DFT results

## zinc-blende BeS, at 9 gigapascals
PBEsol on HSE06 bands with spin–orbit coupling results
300 K electron mobility averaged over x, y and z: 897.7 cm2/V·s
hole mobility μ_h at 300 K (averaged over directions): 233.1 cm2/V·s

## hexagonal ZnS, ε_[0001] = +1.6%, uniaxial
PBEsol on HSE06 bands with spin–orbit coupling results
300 K electron mobility averaged over x, y and z: 452.3 cm2/V·s
electron mobility along the stress direction at 300 K: 487.6 cm2/V·s
mean transverse electron mobility (⊥ to the loading axis, 300 K): 434.6 cm2/V·s
hole mobility μ_h at 300 K (averaged over directions): 41.05 cm2/V·s
300 K mobility of holes in the loading direction: 29.16 cm2/V·s
μ_p (⊥ stress, avg., 300 K): 46.99 cm2/V·s
measured: unstrained ZnS (cubic, F-43m): electron mobility = 165 cm²/(V s) (300 K); unstrained ZnS (phase not stated): hole mobility = 10 cm²/(V s) (300 K, high purity)

## KRhO2 (R-3m)
PBEsol on HSE06 bands with spin–orbit coupling results
300 K electron mobility averaged over x, y and z: 24.47 cm2/V·s
basal-plane electron mobility at 300 K: 28.59 cm2/V·s
c-axis electron mobility μ_n (300 K): 16.23 cm2/V·s

## zinc-blende CdTe (F-43m)
PBEsol on HSE06 bands with spin–orbit coupling results
300 K electron mobility averaged over x, y and z: 1283 cm2/V·s
hole mobility μ_h at 300 K (averaged over directions): 101.8 cm2/V·s
measured: electron mobility = 1050 cm²/(V s) (300 K, undoped), hole mobility = 100 cm²/(V s) (300 K, undoped)

## 2H-SiC (P6₃mc), +1% isotropic strain within the (101̄0) plane
PBEsol on HSE06 bands with spin–orbit coupling results
300 K electron mobility averaged over x, y and z: 1578 cm2/V·s
average in-plane electron mobility at 300 K (strain plane): 1728 cm2/V·s
electron mobility perpendicular to the strained plane at 300 K: 1280 cm2/V·s
hole mobility μ_h at 300 K (averaged over directions): 287.2 cm2/V·s
average hole mobility in the strained plane at 300 K: 158.2 cm2/V·s
hole mobility perpendicular to the strained plane at 300 K: 545.1 cm2/V·s
measured: SiC (4H): electron mobility = 1000 cm²/(V s) (n-type, approximate); unstrained SiC (4H, P63mc): hole mobility = 115 cm²/(V s)

## wurtzite BP (P6₃mc), ε_[0001] = +2%, uniaxial
PBEsol on HSE06 bands with spin–orbit coupling results
remark: doubtful
300 K electron mobility averaged over x, y and z: 3193 cm2/V·s
electron mobility along the stress direction at 300 K: 4411 cm2/V·s
mean transverse electron mobility (⊥ to the loading axis, 300 K): 2584 cm2/V·s
hole mobility μ_h at 300 K (averaged over directions): 1905 cm2/V·s
300 K mobility of holes in the loading direction: 1520 cm2/V·s
μ_p (⊥ stress, avg., 300 K): 2097 cm2/V·s
measured: unstrained BP (adamantine, F-43m): hole mobility = 500 cm²/(V s) (300 K, Hall mobility); unstrained BP (zincblende, F-43m): electron mobility = 40 cm²/(V s) (300 K, approximate)

## AlSb (F4̄3m), at 2 gigapascals
PBEsol on HSE06 bands with spin–orbit coupling results
300 K electron mobility averaged over x, y and z: 359.1 cm2/V·s
hole mobility μ_h at 300 K (averaged over directions): 498.6 cm2/V·s
measured: AlSb (F-43m): hole mobility = 450 cm²/(V s) (8.9e+14 carriers per cm³, 295 K, Hall mobility, room-temperature Hall measurement); AlSb (F-43m) at ambient pressure: electron mobility = 200 cm²/(V s) (295 K, Hall mobility)

## wurtzite ZnO, +1.2% isotropic strain within the (0001) plane
PBEsol on HSE06 bands with spin–orbit coupling results
300 K electron mobility averaged over x, y and z: 307.9 cm2/V·s
average in-plane electron mobility at 300 K (strain plane): 338.9 cm2/V·s
electron mobility perpendicular to the strained plane at 300 K: 246.1 cm2/V·s
measured: unstrained ZnO (adamantine, P63mc): electron mobility = 200 cm²/(V s) (300 K, Hall mobility)

## Zr₂N₂S (P3̄m1)
PBEsol on HSE06 bands with spin–orbit coupling results
300 K electron mobility averaged over x, y and z: 208.3 cm2/V·s
basal-plane electron mobility at 300 K: 248.4 cm2/V·s
c-axis electron mobility μ_n (300 K): 128.2 cm2/V·s
average in-plane electron mobility at 300 K (strain plane): 248.4 cm2/V·s
electron mobility perpendicular to the strained plane at 300 K: 128.2 cm2/V·s
hole mobility μ_h at 300 K (averaged over directions): 208.7 cm2/V·s

## cubic Li₂S, sheared by +4.5% between the [110] and [001] axes
PBEsol on HSE06 bands with spin–orbit coupling results
300 K electron mobility averaged over x, y and z: 127.9 cm2/V·s

## AlGaN2 (R-3m)
PBEsol on HSE06 bands with spin–orbit coupling results
300 K electron mobility averaged over x, y and z: 541.2 cm2/V·s
basal-plane electron mobility at 300 K: 513.7 cm2/V·s
c-axis electron mobility μ_n (300 K): 596.1 cm2/V·s
hole mobility μ_h at 300 K (averaged over directions): 42.13 cm2/V·s
basal-plane hole mobility at 300 K: 39.90 cm2/V·s
out-of-plane (c-axis) hole mobility at 300 K: 46.59 cm2/V·s
measured: Al0.5Ga0.5N (alloy, P63mc): electron mobility = 74 cm²/(V s) (film, 4.4e+18 carriers per cm³, n-type, Si-In co-doped), electron mobility = 33.6 cm²/(V s) (film, doped, 1.4e+18 carriers per cm³, 295 K, Hall mobility, van der Pauw Hall effect); Al0.5Ga0.5N (alloy, wurtzite, P63mc): hole mobility = 2.7 cm²/(V s) (film, 2.2e+17 carriers per cm³, p-type, Mg-doped, on AlN/sapphire template)

## B1 MgSe, at 6 gigapascals
PBEsol on HSE06 bands with spin–orbit coupling results
300 K electron mobility averaged over x, y and z: 191.8 cm2/V·s
hole mobility μ_h at 300 K (averaged over directions): 36.25 cm2/V·s

## ordered Cd₀.₅Mg₀.₅S₀.₅Se₀.₅ (P3m1)
PBEsol on HSE06 bands with spin–orbit coupling results
300 K electron mobility averaged over x, y and z: 271.2 cm2/V·s
basal-plane electron mobility at 300 K: 279.8 cm2/V·s
c-axis electron mobility μ_n (300 K): 254.0 cm2/V·s
hole mobility μ_h at 300 K (averaged over directions): 16.94 cm2/V·s
basal-plane hole mobility at 300 K: 18.87 cm2/V·s
out-of-plane (c-axis) hole mobility at 300 K: 13.07 cm2/V·s

## berndtite (SnS₂) (P3̄m1), at 1 gigapascals
PBEsol on HSE06 bands with spin–orbit coupling results
300 K electron mobility averaged over x, y and z: 99.23 cm2/V·s
basal-plane electron mobility at 300 K: 98.03 cm2/V·s
c-axis electron mobility μ_n (300 K): 101.6 cm2/V·s
hole mobility μ_h at 300 K (averaged over directions): 26.74 cm2/V·s
basal-plane hole mobility at 300 K: 8.963 cm2/V·s
out-of-plane (c-axis) hole mobility at 300 K: 62.29 cm2/V·s
measured: SnS2 (P-3m1): electron mobility = 46 cm²/(V s) (single crystal, 298 K, n-type, vapor transport, annealed 500 C in sulfur), electron mobility = 46 cm²/(V s) (single crystal, 298 K, n-type, vapor transport, annealed 500 C in <1 atm sulfur)

## delafossite AgInO2 (R-3m)
PBEsol on HSE06 bands with spin–orbit coupling results
300 K electron mobility averaged over x, y and z: 338.2 cm2/V·s
basal-plane electron mobility at 300 K: 298.7 cm2/V·s
c-axis electron mobility μ_n (300 K): 417.2 cm2/V·s
average in-plane electron mobility at 300 K (strain plane): 298.7 cm2/V·s
electron mobility perpendicular to the strained plane at 300 K: 417.2 cm2/V·s
measured: AgInO2 (delafossite, R-3m): electron mobility = 1.4 cm²/(V s) (film, 3.3e+20 carriers per cm³, 298 K, Hall mobility, Sn-doped, degenerate n-type), electron mobility = 1.4 cm²/(V s) (film, 3.3e+20 carriers per cm³, 298 K, Hall mobility, n-type, Sn doped)

## zinc-blende AlAs, ε_[111] = -1%, uniaxial
PBEsol on HSE06 bands with spin–orbit coupling results
300 K electron mobility averaged over x, y and z: 466.2 cm2/V·s
electron mobility along the stress direction at 300 K: 428.2 cm2/V·s
mean transverse electron mobility (⊥ to the loading axis, 300 K): 485.2 cm2/V·s
hole mobility μ_h at 300 K (averaged over directions): 284.9 cm2/V·s
300 K mobility of holes in the loading direction: 567.8 cm2/V·s
μ_p (⊥ stress, avg., 300 K): 143.4 cm2/V·s
measured: unstrained AlAs (F-43m): hole mobility = 100 cm²/(V s) (300 K); unstrained AlAs (zincblende, F-43m): electron mobility = 294 cm²/(V s)

## rock-salt CaS (Fm-3m), -1% uniaxial strain along [001]
PBEsol on HSE06 bands with spin–orbit coupling results
300 K electron mobility averaged over x, y and z: 83.92 cm2/V·s
electron mobility along the stress direction at 300 K: 81.22 cm2/V·s
mean transverse electron mobility (⊥ to the loading axis, 300 K): 85.27 cm2/V·s

## ordered Mg₀.₇₅Zn₀.₂₅O (P4/mmm), -0.8% isotropic strain within the (001) plane
PBEsol on HSE06 bands with spin–orbit coupling results
300 K electron mobility averaged over x, y and z: 246.1 cm2/V·s
average in-plane electron mobility at 300 K (strain plane): 257.2 cm2/V·s
electron mobility perpendicular to the strained plane at 300 K: 223.9 cm2/V·s

## BeZnS2 (P-4m2), -2.4% uniaxial strain along [001]
PBEsol on HSE06 bands with spin–orbit coupling results
300 K electron mobility averaged over x, y and z: 102.6 cm2/V·s
electron mobility along the stress direction at 300 K: 49.47 cm2/V·s
mean transverse electron mobility (⊥ to the loading axis, 300 K): 129.2 cm2/V·s
hole mobility μ_h at 300 K (averaged over directions): 88.88 cm2/V·s
300 K mobility of holes in the loading direction: 89.88 cm2/V·s
μ_p (⊥ stress, avg., 300 K): 88.38 cm2/V·s

## ordered In₀.₅Ga₀.₅N (R3m), ε_[0001] = +1.5%, uniaxial
PBEsol on HSE06 bands with spin–orbit coupling results
300 K electron mobility averaged over x, y and z: 2812 cm2/V·s
electron mobility along the stress direction at 300 K: 3082 cm2/V·s
mean transverse electron mobility (⊥ to the loading axis, 300 K): 2677 cm2/V·s
hole mobility μ_h at 300 K (averaged over directions): 82.83 cm2/V·s
300 K mobility of holes in the loading direction: 32.34 cm2/V·s
μ_p (⊥ stress, avg., 300 K): 108.1 cm2/V·s

## MgS (F-43m)
PBEsol on HSE06 bands with spin–orbit coupling results
300 K electron mobility averaged over x, y and z: 212.4 cm2/V·s

## ZnTe (F-43m)
PBEsol on HSE06 bands with spin–orbit coupling results
300 K electron mobility averaged over x, y and z: 1418 cm2/V·s
average in-plane electron mobility at 300 K (strain plane): 1418 cm2/V·s
electron mobility perpendicular to the strained plane at 300 K: 1418 cm2/V·s
hole mobility μ_h at 300 K (averaged over directions): 167.8 cm2/V·s
average hole mobility in the strained plane at 300 K: 167.8 cm2/V·s
hole mobility perpendicular to the strained plane at 300 K: 167.8 cm2/V·s
measured: electron mobility = 340 cm²/(V s) (298 K), hole mobility = 100 cm²/(V s) (298 K)

## Ca3NSb (Pm-3m), +1.6% uniaxial strain along [001]
PBEsol on HSE06 bands with spin–orbit coupling results
300 K electron mobility averaged over x, y and z: 189.9 cm2/V·s
electron mobility along the stress direction at 300 K: 307.4 cm2/V·s
mean transverse electron mobility (⊥ to the loading axis, 300 K): 131.1 cm2/V·s
hole mobility μ_h at 300 K (averaged over directions): 262.4 cm2/V·s
300 K mobility of holes in the loading direction: 200.9 cm2/V·s
μ_p (⊥ stress, avg., 300 K): 293.1 cm2/V·s

## cubic BAs (F4̄3m), at 16 gigapascals
PBEsol on HSE06 bands with spin–orbit coupling results
300 K electron mobility averaged over x, y and z: 1471 cm2/V·s
hole mobility μ_h at 300 K (averaged over directions): 2020 cm2/V·s